First-principles data

Crystal, Symmetry, System, Theory, Remark, Calculated band gap [eV], measured
(10-10)-oriented Li2RhPtGa4 surface, R-3m, 3.8 Å thin film, PBE, -, 0.00, -
(11-20)-oriented InBP2 surface, P3m1, 7.3 Å thin film, PBE, -, 0.60, -
(100)-oriented ZrGeO4 surface, Cmmm, 13.1 Å thin film, HSE06@PBE, -, 2.86, -
(0001)-oriented SnO2 surface, P3_221, 10.6 Å thin film, PBE+D3, -, 1.77, SnO2 (P42/mnm): band gap 3.5 eV (n-type electrode)
(110)-oriented cubic Mg2Si surface, -, 4.5 Å thin film, HSE06, -, 1.11, "bulk Mg2Si (antifluorite, Fm-3m): band gap 0.77 eV (0 K)"
Al2CO, P-6m2, "(11-20) surface, 3.5 Å film", HSEsol, -, 3.10, -
(100)-oriented Mg5CdO6 surface, C2/m, 9.2 Å thin film, r2SCAN, -, 1.49, -
CuAu-type InGaP2, -, -, PBE0@PBE, -, 2.39, "InGaP2 (alloy, F-43m): band gap 1.9 eV (295 K)"
Li, Fm-3m, -, PBEsol, -, 0.00, "Li (phase not stated): band gap 0 eV (a metal, no gap)"
zinc-blende CdSe, F-43m, "(110) surface, 10.7 Å film", HSE06, -, 2.19, "bulk CdSe (sphalerite, F-43m): band gap 1.7 eV (300 K, direct)"
WMoS2Te2, Cm, "2D slab, 2-layer-thick film", rVV10, -, 0.85, -
Cs2AgTaS4, Fddd, -, HSE06@PBE, -, 3.67, -
PbSiAs2, R3m, -, optB86b-vdW, -, 0.00, -
Si2N2O, -, "thin (110)-oriented layer, ≈14 Å thick, N → Sb substitution at the outermost N sites", AM05, -, 0.71, -
(110)-oriented PtNiCu2 surface, Pmm2, 6.3 Å thin film, PBE, -, 0.00, -
(100)-oriented GaAl4Sb5 surface, Imm2, 6.5 Å thin film, PBEsol, -, 0.00, "Al0.8Ga0.2Sb (alloy, F-43m): band gap 1.49 eV (300 K, cast ingot, p-type 8.6e17 to 2.8e18 cm-3, optical)"
Ge2Bi2Te5, Cm, -, HSE06, "doubtful: the step to a band edge, which was taken from another method's bands, may not hold here", 0.43, -
Ta2O5, C2/m, -, GW (G0W0 from PBE), -, 4.82, Ta2O5 (phase not stated): band gap 4.0 eV
(001)-oriented rock salt BaSe surface, -, 6.7 Å thin film, PBE, -, 2.15, "bulk BaSe (NaCl type, Fm-3m): band gap 3.42 eV (single crystal, 2 K, indirect, X conduction band to Γ valence band)"
(110)-oriented SrCaSbI surface, P4/mmm, 6.6 Å thin film, HSE06+D4, -, 1.46, -
Sr2ZrHfO6, I4/m, -, HSE06@PBE, -, 5.79, -
(110)-oriented Nb2Mo3 surface, I4/mmm, 9.0 Å thin film, PBEsol, -, 0.00, -
GaInO3, R-3, -, HSE06, -, 3.38, "GaInO3 (β-Ga2O3 type, C2/m): band gap 3.3 eV (approximate)"
(110)-oriented Ba2InBi surface, Amm2, 3.6 Å thin film, revPBE, -, 0.00, -